DFT results

| Crystal | Space group | System | Theory | Volume [Å³ per atom] | measured |
|---|---|---|---|---|---|
| ThB₁₂ | Fm3̄m, No. 225 | - | PET-OMat-S (machine-learned potential) | 8.4 | - |
| Sc₃B₅Sb₈ | P3m1, No. 156 | - | PBE+D3(BJ) | 19.7 | - |
| Nb₃ZrO₈ | Cmmm, No. 65 | +2.4% biaxial strain in the (010) plane | DFT (r2SCAN) | 10.8 | - |
| Bi₂CrNiO₆ | P4mm, No. 99 | - | DFT (PBEsol) | 12.0 | - |
| Sn | I4/mmm, No. 139 | - | PET-OMAD-S (machine-learned potential) | 36.9 | Sn (I41/amd): volume 27.06 Å³/atom (298 K, diffraction) |
| LuAl3O6 | R3 | - | SevenNet-l3i5 (machine-learned potential) | 9.7 | - |
| ScLuO₃ | P3̄m1, No. 164 | - | MACE-MPA-0 (machine-learned potential) | 11.9 | - |
| Ga₂AlPAs₂ | Pm, No. 6 | - | DFT (PBEsol) | 21.9 | - |
| NiAl₂ | P3̄m1, No. 164 | +0.5% biaxial strain in the (0001) plane | MEAM (force field) | 14.1 | - |
| Pd2Si | Fm-3m | +0.5% biaxial strain in the (001) plane | BLYP | 16.7 | unstrained Pd2Si (P-62m): volume 13.94 Å³/atom (diffraction) |
| CuVSeTe | Pmm2, No. 25 | - | rev-vdW-DF2 | 22.2 | - |
| HgBr | P6₃mc, No. 186 | - | rev-vdW-DF2 | 32.2 | HgBr (I4/mmm): volume 30.00 Å³/atom (diffraction) |
| CoPtGeSi | Pm, No. 6 | - | DFT (PBE) | 14.3 | - |
| Sn₃GeSi₂N₈ | C2, No. 5 | -0.8% uniaxial strain along [010] | PET-OMAD-S (machine-learned potential) | 12.4 | - |
| Sb2Se2Te | R3m | +1% biaxial strain in the (0001) plane | PET-MAD-S 1.6+D3(BJ) (machine-learned potential) | 29.2 | unstrained Sb2Se2Te (R3m): volume 28.79 Å³/atom (diffraction) |
| Heusler FeCo2Ge | Fm-3m | - | SevenNet-0 (machine-learned potential) | 11.8 | - |